Simulation summary

compound, space group, functional, result, measured
KCrBr₃, Pnma, HSE06, calculated band gap 2.4 eV, -
OsSbAs, P21/c, HSE06, calculated band gap 1.0 eV, -
LiAg2PS4, I-42m, r2SCAN+rVV10, density 4.15 g/cm³; energy above competing phases 31 meV/atom; cohesive energy 3.47 eV/atom, -
Ba2Ca3Fe2H13, R3m, r²SCAN, largest atomic moment 0.08 μB; magnetisation 0.04 T; size of the spin polarisation at Fermi level 11 %; lead of parallel spins over the best other order 239 meV per magnetic atom, -
RaBaHf2O6, P63/mmc, r²SCAN, density 8.54 g/cm³; energy above competing phases 127 meV/atom; cohesive energy 6.81 eV/atom, -
Ba₂Mn₂Sb₂O, P6₃/mmc, r2SCAN+rVV10, density 5.64 g/cm³; energy above competing phases -40 meV/atom; cohesive energy 4.23 eV/atom, -
K₃CrS₄, P4̄2₁c, r²SCAN, density 2.22 g/cm³; energy above competing phases 65 meV/atom; cohesive energy 3.35 eV/atom; states at Fermi level 0.39 per eV per atom, -
K2NaSbS3, Cc, HSE06, calculated least direct gap 3.49 eV, -
LaLuO2F2, R-3m, PBE, formation energy -3.7 eV/atom, -
CuMn₂O₄, Imma, r2SCAN+U, volume 10 Å³/atom, CuMn2O4 (Fd-3m): volume 10.25 Å³/atom (diffraction)
Hg2Ni2OF6, Fd-3m, r2SCAN+U, magnetic moment 0.0 μB/atom, -
NaPd4P2, Cmmm, r2SCAN+rVV10, bulk modulus 135 GPa; shear modulus 48 GPa; Young's modulus 128 GPa, -
Li2VO3Cl, P21/m, "a learned potential, which relaxed it where DFT didn't", "volume, as a learned potential alone relaxes it 13.18 Å³ per atom; formation energy, as a learned potential alone relaxes it -2.334 eV per atom; energy above rivals, as a learned potential alone relaxes it 21 meV per atom", -
Cs₂KBi, F4̄3m, r²SCAN, density 4.53 g/cm³; energy above competing phases 15 meV/atom; cohesive energy 1.63 eV/atom, -
Ta₃BAs₂, P6₃/mmc, PBE, formation energy -0.6 eV/atom, -
PtBr2, C2/m, r2SCAN+rVV10, density 7.27 g/cm³; energy above competing phases 71 meV/atom; cohesive energy 3.25 eV/atom, "PtBr2 (phase not stated): density 6.65 g/cm³ (298 K), cohesive energy 2.96 eV per atom (heats of formation)"
CsNaRuO₃, Cmcm, r²SCAN, calculated least direct gap 0.82 eV, -
RbLiMnTe₂, I4̄m2, r2SCAN+rVV10, calculated least direct gap 2.28 eV, -
PCl₃·H₂O, P2₁, r2SCAN+D4, formation energy -0.9 eV/atom, -
La₂TlGe₂, P4/mbm, PBE, volume 27 Å³/atom, -
NaPd2O4, R-3m, r²SCAN, calculated band gap 0.0 eV, -
KCo₃GeAs₂, Fmmm, r²SCAN, volume 21 Å³/atom, -
Al₃VO₆, R3, r2SCAN+U, volume 9 Å³/atom, -
Ba₂NH, R3̄m, r2SCANh, calculated band gap 1.9 eV, -